Pb3Sc5 (P6_3/mcm)
functional: rev-vdW-DF2
net magnetic moment μ: 0.0 μ_B/atom

sphalerite-type copper(I) fluoride
functional: LDA
net magnetic moment μ: 0.0 μ_B/atom

CsCl-type iron monoaluminide
functional: r2SCAN+D4
remark: in its own antiferromagnetic order
net magnetic moment μ: 0.0 μ_B/atom

La4Ni3O10 (Cmce)
functional: vdW-DF-cx
net magnetic moment μ: 0.0 μ_B/atom

Sn3Ce (Pm-3m)
functional: r2SCAN
net magnetic moment μ: 0.3 μ_B/atom

EuTiO3 (Pm-3m)
functional: PBE
remark: in its own antiferromagnetic order
net magnetic moment μ: 0.0 μ_B/atom
experiment: EuTiO3 (perovskite, slightly tetragonal at low temperature, I4/mcm): saturation moment per atom = 1.346 μB (powder, SQUID magnetometry)

1T-vanadium diselenide
functional: PBE+D3
remark: in its own antiferromagnetic order
net magnetic moment μ: 0.0 μ_B/atom

half-Heusler NiMnSb
functional: vdW-DF-cx
net magnetic moment μ: 1.3 μ_B/atom
experiment: saturation moment per atom = 1.34 μB (polycrystal, 5 K, SQUID magnetometry)

L21 SnMnRh2
functional: rev-vdW-DF2
remark: in its own antiferromagnetic order
net magnetic moment μ: 0.0 μ_B/atom
experiment: saturation moment per atom = 0.775 μB (L2_1)

spinel CdYb2S4
functional: vdW-DF2
remark: in its own antiferromagnetic order
net magnetic moment μ: 0.0 μ_B/atom

cubic Laves phase Fe2Y
functional: r2SCAN0
net magnetic moment μ: 1.3 μ_B/atom
experiment: saturation moment per atom = 1 μB (10 K, saturation magnetisation)

spinel cadmium ferrite (Fd-3m)
functional: r2SCAN+D4
remark: in its own antiferromagnetic order
net magnetic moment μ: 0.0 μ_B/atom

orthorhombic perovskite samarium orthoferrite
functional: r2SCANh
remark: in its own antiferromagnetic order; 4f moments left out
net magnetic moment μ: 0.0 μ_B/atom
experiment: saturation moment per atom = 0.0082 μB (orthoferrite, in a saturating field, weak ferromagnetic moment of canted antiferromagnet)

C40 niobium disilicide
functional: LAK
net magnetic moment μ: 0.0 μ_B/atom

orthorhombic YFeO3 (Pnma)
functional: RPBE
remark: in its own antiferromagnetic order
net magnetic moment μ: 0.0 μ_B/atom

Al20Ti2La (Fd-3m)
functional: rev-vdW-DF2
net magnetic moment μ: 0.0 μ_B/atom

Mn3O4 (I41/amd)
functional: PBE+U
remark: in its own antiferromagnetic order
net magnetic moment μ: 0.0 μ_B/atom
experiment: saturation moment per atom = 0.264 μB (body-centred tetragonal, 0 K)

α-sodium iridate
functional: BEEF-vdW
net magnetic moment μ: 0.2 μ_B/atom

WCl4 (tungsten tetrachloride) (C2/m)
functional: MS2
net magnetic moment μ: 0.0 μ_B/atom

pseudo-hollandite Cr5TlSe8
functional: vdW-DF2
net magnetic moment μ: 1.1 μ_B/atom

hexagonal tantalum disilicide
functional: BEEF-vdW
net magnetic moment μ: 0.0 μ_B/atom

UB4 (uranium tetraboride) (P4/mbm)
functional: HSE06+D3
remark: in its own antiferromagnetic order
net magnetic moment μ: 0.0 μ_B/atom

Lu (P63/mmc)
functional: RPBE
net magnetic moment μ: 0.0 μ_B/atom

Co2Sr2O5 (Ima2)
functional: PBE+D3
net magnetic moment μ: 0.1 μ_B/atom